DFT results

Li4OsIr (P6_3/mmc, #194) | r²SCAN | density: 7.85 g/cm³ | cohesive energy: 3.60 eV/atom | states at Fermi level: 0.54 per eV per atom
Y2Be7S (R32, #155) | r²SCAN | density: 3.27 g/cm³ | energy above competing phases: 286 meV/atom | cohesive energy: 4.10 eV/atom | states at Fermi level: 0.38 per eV per atom
LuNbO4 (P2/c) | r2SCANh | net moment: 0.00 μB per atom
PdPt2S6 (P-31m) | r2SCAN+rVV10 | barrier to sliding: 4.23 meV/Å² | barrier to sliding, at the harder gap if there are two: 4.23 meV/Å²
LiSc4Si3 (P-31m, #162) | GGA-PBE | volume: 19.1 Å³ per atom
NiBSe (P2_13, #198) | GGA-PBE | volume: 12.8 Å³ per atom
RaPtO3 (P6_3mc, #186) | r2SCANh | calculated band gap: 3.34 eV
Mn2O3 (manganese(III) oxide) (Fdd2, #43) | r2SCAN+rVV10 | largest atomic moment: 3.19 μB | magnetisation: 0.00 T | lead of parallel spins over the best other order: -20 meV per magnetic atom [experimental value: Mn2O3 (Pbca): ordered moment = 3.3 μB (for Mn, 2 K, neutron powder diffraction)]
Pt2HfGa (Cmcm, #63) | r²SCAN | density: 15.96 g/cm³ | cohesive energy: 6.18 eV/atom | states at Fermi level: 0.219 per eV per atom
Cs3Hf2F11 (I4/mmm, #139) | r²SCAN | volume: 22.2 Å³ per atom
PbIr2Se3 (P2_1, #4) | r2SCAN+rVV10 | density: 11.77 g/cm³ | energy above competing phases: 173 meV/atom | cohesive energy: 4.66 eV/atom | states at Fermi level: 0.22 per eV per atom
MnMoO4 (manganese molybdate) (I4_1/a, #88) | r²SCAN | largest atomic moment: 4.30 μB | magnetisation: 0.00 T | lead of parallel spins over the best other order: -10 meV per magnetic atom
WReAl2 (Pmma, #51) | r²SCAN | bulk modulus: 218 GPa
KMgBi (P4/nmm, #129) | r²SCAN | electronic permittivity by r2SCAN: 7.97
MnB4 (Pnnm) | GGA-PBE | net moment: 0.00 μB per atom
CsLuSnS4 (C2/m, #12) | r2SCAN+rVV10 | shear modulus: 14 GPa | Young's modulus: 36 GPa
KBiP2S6 (P2_1, #4) | r2SCAN+rVV10 | net moment: 0.00 μB per atom
AsSeS (P3_121, #152) | r²SCAN | calculated band gap: 1.82 eV
ScAu2 (P6/mmm) | a learned potential, on a structure that the potential relaxed and DFT didn't | volume by a learned potential, on a structure that it relaxed and DFT didn't: 18.41 Å³ per atom | formation energy by a learned potential, on a structure that it relaxed and DFT didn't: -0.602 eV per atom | energy above rivals by a learned potential, on a structure that it relaxed and DFT didn't: 233 meV per atom [experimental value: ScAu2 (I4/mmm): formation enthalpy = -250.2 kJ/mol, or -0.8644 eV/atom (high-temperature direct synthesis calorimetry)]
KH4F5 (I4_1/a, #88) | r2SCAN+rVV10 | density: 1.93 g/cm³ | energy above competing phases: -1 meV/atom | cohesive energy: 3.50 eV/atom [experimental value: density = 1.7 g/cm³ (scheelite type, single crystal, X-ray density, single-crystal X-ray diffraction)]
CsFe3O4 (I-42d, #122) | r2SCAN+U | net moment: 0.00 μB per atom
V4FeGe3 (I4/mcm, #140) | r²SCAN | net moment: 0.36 μB per atom
Sc2Ir5AlB2 (P4/mbm, #127), compare: elements | DFT-LDA | volume in LDA: 12.83 Å³ per atom | formation energy in LDA: -0.946 eV per atom
NaBaAlH6 (F-43m, #216) | HSE | calculated band gap: 3.75 eV